Calculated properties

According to HSE06, Pb substituting for Ga (site 1 of 2) in HgGa2Po4 (I-4) (1 in 10) has a computed widest gap near the Fermi level of 0.488 eV and a computed gap between filled and empty levels of 0.000 eV.

At the revPBE0 level, a neutral vacant Sb site (VSb) (site 1 of 2) in Pd4 Sb4 Zr3 (I4̄2m) (simulation box of 33 atoms) shows a computed widest gap near the Fermi level of 0.480 eV and a computed gap between filled and empty levels of 0.000 eV.

At the EV93 level, a 2D form of vanadium diselenide shows a computed widest gap near the Fermi level of 0.315 eV and a computed gap between filled and empty levels of 0.315 eV.

At the SOGGA level, FeSO4 (Pnma) (remark: doubtful) shows a computed widest gap near the Fermi level of 0.642 eV.

According to HSE06, I substituting for Po in FrYPo2 (P63/mmc) (6.25% I) has a computed widest gap near the Fermi level of 1.572 eV and a computed gap between filled and empty levels of 0.000 eV.

According to HSE06@PBE, Al4 N3 P1 (Pm) has a computed widest gap near the Fermi level of 1.445 eV and a computed gap between filled and empty levels of 1.445 eV.

At the B1WC level, Cl incorporated on the S sublattice (ClS) (site 2 of 4) in Mn1 S4 Sb2 (P1̄) (substitution level 1/16) (remark: not the ground state; doubtful: the moment doesn't fit the electron count, so bands are partly filled on this k-mesh) shows a computed widest gap near the Fermi level of 1.102 eV, a computed gap between filled and empty levels of 0.000 eV, a net spin moment of the cell of 20 μB and a largest spin moment on one atom of 4.433 μB. When undoped Mn1 S4 Sb2 (phase not stated) is measured, the band gap is 1.0 eV (600 to 750 K, thermal gap, electrical conductivity).

At the r2SCANh level, a neutral vacant Mg site (VMg) (site 1 of 2) in ordered Mg₀.₅Zn₀.₅O (Pmc2₁) (simulation box of 32 atoms) shows a computed widest gap near the Fermi level of 1.839 eV, a computed gap between filled and empty levels of 0.335 eV, a net spin moment of the cell of 2 μB and a largest spin moment on one atom of 0.504 μB. When Mg0.5Zn0.5O (alloy, P63mc) is measured, the band gap is 4.5 eV (film).

According to HISS, germanium disulfide (P4₂/nmc) has a computed widest gap near the Fermi level of 2.519 eV and a computed gap between filled and empty levels of 2.519 eV. Experiment gives GeS2 (amorphous) an optical gap of 3.07 eV.

At the LDA level, Ga incorporated on the Ge sublattice (GaGe) (site 4 of 6) in Ge5 Si1 (C2) (substitution level 1/40) shows a computed widest gap near the Fermi level of 0.479 eV and a computed gap between filled and empty levels of 0.000 eV.

According to HSE06, Al incorporated on the Sn sublattice (AlSn) in tetragonal perovskite SnTiO₃ (dopant: Al, 25%) has a computed widest gap near the Fermi level of 1.630 eV, a computed gap between filled and empty levels of 0.640 eV, a net spin moment of the cell of 1 μB and a largest spin moment on one atom of 0.280 μB. When undoped SnTiO3 (R-3) is measured, the band gap is 1.82 eV (powder, diffuse reflectance).

According to DD-r2SCANH, Nb incorporated on the Si sublattice (NbSi) in strontium metasilicate (Pm3̄m) (substitution level 1/8) has a computed widest gap near the Fermi level of 2.769 eV, a net spin moment of the cell of 1 μB and a largest spin moment on one atom of 0.773 μB.

According to r2SCAN+rVV10, a neutral vacant Sb site (VSb) in K2 Li1 Sb1 (Cmcm) (simulation box of 32 atoms) has a computed widest gap near the Fermi level of 0.278 eV and a computed gap between filled and empty levels of 0.026 eV.

According to DD-r2SCANH, As1 Ca1 K1 (P4/nmm) has a computed widest gap near the Fermi level of 2.617 eV and a computed gap between filled and empty levels of 2.617 eV.

At the HSE06 level, a neutral Sn-on-Pb antisite (SnPb) in Pb1 Rb4 Sn1 Zn2 (Amm2) (simulation box of 32 atoms) shows a computed widest gap near the Fermi level of 0.733 eV and a computed gap between filled and empty levels of 0.733 eV.

At the HSE06 level, a neutral vacant Sr site (VSr) (site 1 of 5) in ordered Sr₁.₂₅Ca₀.₇₅Si (Pm) (simulation box of 24 atoms) shows a computed widest gap near the Fermi level of 0.652 eV, a computed gap between filled and empty levels of 0.000 eV and a net spin moment of the cell of 2 μB.